Computed values

lutetium orthoaluminate (R3̄), compare: mixture by LDA against the same mixture => LDA energy relative to the mixture of competing phases 30 meV atom⁻¹
Ba3Sr4Pd (I4/m) by r²SCAN => crystallographic density Dx 3.46 g/cm3, atomization energy per atom 2.31 eV/atom, DOS at EF 0.89 per eV per atom
CrNaH₄ (P2₁) by r²SCAN => calculated band gap Eg 2.42 eV
NbRbCl₃ (P6₃/mmc) by r²SCAN+rVV10 => crystallographic density Dx 3.68 g/cm3, formation energy with respect to competing phases 105 meV atom⁻¹, atomization energy per atom 4.06 eV/atom
Sn₂Ti₅S₁₂ (C2/m) by r²SCAN+rVV10 => crystallographic density Dx 3.58 g/cm3, formation energy with respect to competing phases 32 meV atom⁻¹, atomization energy per atom 4.88 eV/atom
CaRbAs (Pnma) by r²SCAN+rVV10 => compression modulus 30 GPa
TlCuO (I4/mmm), no spin by HSE06 => calculated band gap Eg 1.31 eV
Ga₂Ti₆B (P6̄2m) by r²SCAN => crystallographic density Dx 5.30 g/cm3, atomization energy per atom 4.93 eV/atom, DOS at EF 0.89 per eV per atom
Hg₂TlRbBr₆ (P2₁/m), no spin by r²SCAN+rVV10 => volume 32.2 A^3/atom
VSeI (P21/m) by r²SCAN+rVV10 => volume 27.1 A^3/atom
CuCsCl₂ (R3̄m) by HSE06 => calculated minimum direct band gap 4.91 eV
EuGeF6 (R-3m) by r²SCAN+rVV10 => volume 12.2 A^3/atom
FeCoAl2 (Fm-3m), no spin by r²SCAN => crystallographic density Dx 6.17 g/cm3, atomization energy per atom 4.47 eV/atom, DOS at EF 0.54 per eV per atom
RhLiH₃ (P6₃/mmc) by r²SCAN => formation energy -0.28 eV/atom
ScCsCl₄ (P6̄2m) by r²SCAN+rVV10 => crystallographic density Dx 2.84 g/cm3, formation energy with respect to competing phases 65 meV atom⁻¹, atomization energy per atom 4.18 eV/atom
Tc₂SrNaO₆ (I4̄2m) by r²SCAN => maximum local magnetic moment 1.09 Bohr magnetons, μ_0M_s 0.00 T, absolute DOS spin polarization at EF 0.0 %, energy gain of the FM state over the most stable alternative spin configuration -259 meV per magnetic atom
Pd₂LiF₅ (P2₁/m) by r²SCAN => crystallographic density Dx 4.53 g/cm3, formation energy with respect to competing phases 85 meV atom⁻¹, atomization energy per atom 3.54 eV/atom
Sr₂CuO₅C (P4̄2₁m) by a test of r²SCAN's magnetic order (no splitting calculated) => HSE06 mean altermagnetic band splitting 0.000 eV
cobaltous oxide (C222₁) by a test of r²SCAN+U's magnetic order (no splitting calculated) => HSE06 mean altermagnetic band splitting 0.000 eV
ThBiCeF₄ (P6₃mc) by r²SCAN+U (remark: the magnetic order is undecided) => maximum local magnetic moment 0.97 Bohr magnetons, μ_0M_s 0.09 T, energy gain of the FM state over the most stable alternative spin configuration 0.0 meV per magnetic atom
BeSrO₂ (I4̄2d) by r²SCAN => formation energy -2.81 eV/atom
In₈RhHf₂ (P4/mmm) by r²SCAN => formation energy -0.23 eV/atom
CoTeO4 (Pnc2) by r²SCAN+U+rVV10 => calculated minimum direct band gap 1.41 eV [expt.: CoTeO4 (dirutile-type monoclinic, P21/c): band gap 2.42 eV (optical absorption spectroscopy)]
Mn₂Li₃GeP (P4mm) by r²SCAN => volume 15.3 A^3/atom